[DFT-r2SCAN] K3Tm(PO4)2 (P21/m), at 300 K: phononic part of the thermal conductivity for heat flow along the crystallographic a axis = 0.96 W/m·K, κ_L along b = 1.6 W/m·K, κ_L along c = 1.4 W/m·K
[DFT-r2SCAN] rhombohedral IrF₃ (R-3c), at 300 K: phononic part of the thermal conductivity for heat flow along the crystallographic a axis = 23 W/m·K, κ_L along b = 23 W/m·K, κ_L along c = 33 W/m·K
[DFT-r2SCAN] monoclinic NaSr₂IO₆ (P2₁/c), at 300 K: phononic part of the thermal conductivity for heat flow along the crystallographic a axis = 2.0 W/m·K, κ_L along b = 1.7 W/m·K, κ_L along c = 2.2 W/m·K
[DFT-r2SCAN] monoclinic Sr₂(SeO₄)F₂ (C2/c), at 600 K: phononic part of the thermal conductivity for heat flow along the crystallographic a axis = 1.1 W/m·K, κ_L along b = 1.2 W/m·K, κ_L along c = 1.3 W/m·K
[DFT-r2SCAN] tetragonal Ca₂Ge₇O₁₆ (P-4b2), at 300 K: phononic part of the thermal conductivity for heat flow along the crystallographic a axis = 1.8 W/m·K, κ_L along b = 1.8 W/m·K, κ_L along c = 4.3 W/m·K
[DFT-r2SCAN] α-KYW₂O₈, at 300 K: κ_ph = 2.6 W/m·K, isotopically pure κ_ph = 2.6 W/m·K, phonon thermal conductivity for a grain size of 100 nm = 2.1 W/m·K, lattice thermal diffusivity (D_lat) = 1.1 mm²/s, constant-volume volumetric heat capacity ρc_v = 2.38 MJ/(m³ K), heat-capacity-weighted relative anharmonic linewidth (% of phonon frequency) = 2.0 [experiment: thermal conductivity = 3.3 W/(m K) (295 K)]
[r2SCAN+U] MnGaNbO6 (P42nm), at 300 K: phononic part of the thermal conductivity for heat flow along the crystallographic a axis = 8.7 W/m·K, κ_L along b = 8.7 W/m·K, κ_L along c = 9.0 W/m·K
[DFT-r2SCAN] monoclinic PdGaTeO₆ (C2/c), at 300 K: κ_ph = 13 W/m·K, isotopically pure κ_ph = 13 W/m·K, phonon thermal conductivity for a grain size of 100 nm = 7.6 W/m·K, lattice thermal diffusivity (D_lat) = 4.6 mm²/s, constant-volume volumetric heat capacity ρc_v = 2.78 MJ/(m³ K), heat-capacity-weighted relative anharmonic linewidth (% of phonon frequency) = 1.1